Computed values

* InGa2P2As in #156: PET-MAD-S 1.6 (machine-learned potential) mean atomic volume 22.9 Å³ per atom
* anatase HfO2 in I41/amd: PET-OMAD-S (machine-learned potential) mean atomic volume 13.8 Å³ per atom [measured: HfO2 (P21/c): volume = 11.53 Å³/atom (diffraction)]
* RuCoTiSi6 in #107: PBE mean atomic volume 14.7 Å³ per atom
* TiSiO4 in #216: r2SCAN mean atomic volume 20.5 Å³ per atom
* La2GeCl2 in R-3m: MACE-MPA-0+D3(BJ) (machine-learned potential) mean atomic volume 29.3 Å³ per atom
* Ni2CuSn in #216, at 6 GPa: PBEsol mean atomic volume 12.5 Å³ per atom [measured: Ni2CuSn (Fm-3m) at ambient pressure: volume = 13.05 Å³/atom (diffraction)]
* Al4Te2SeS in #6, +1% biaxial strain in the (100) plane: PBE mean atomic volume 29.4 Å³ per atom
* Pt in Im-3m: r2SCAN mean atomic volume 15.6 Å³ per atom [measured: Pt (Fm-3m): volume = 15.09 Å³/atom (diffraction)]